Simulation summary

DFT (PBEsol) run on CaCu5-type Ni5Y finished: D(E) averaged from about 0.2 eV below to about 0.2 eV above EF = 1.029 states/eV per atom, near-EF spin polarization = -21.91 %, maximum spin magnetic moment on a single atom = 0.346 Bohr magnetons
WC run on Ta2CN (P4/nmm), biaxially strained by +3% in the (100) plane, cell otherwise fixed finished: D(E) averaged from about 0.2 eV below to about 0.2 eV above EF = 0.382 states/eV per atom, strain-induced change in total energy = 43.63 meV/atom, average in-plane stress (σxx + σyy)/2 (tensile > 0) = 19.70 GPa
DFT (PBE) run on AlFe2B2 MAB phase finished: D(E) averaged from about 0.2 eV below to about 0.2 eV above EF = 0.365 states/eV per atom, near-EF spin polarization = -2.33 %, maximum spin magnetic moment on a single atom = 1.376 Bohr magnetons; vs measured: ordered moment = 1.19 μB (powder, for Fe, 2 K, saturation magnetization per Fe atom)
DFT (PBEsol) run on Ru3Ir2Co (C2/m) finished: D(E) averaged from about 0.2 eV below to about 0.2 eV above EF = 1.040 states/eV per atom, near-EF spin polarization = -0.03 %, maximum spin magnetic moment on a single atom = 0.545 Bohr magnetons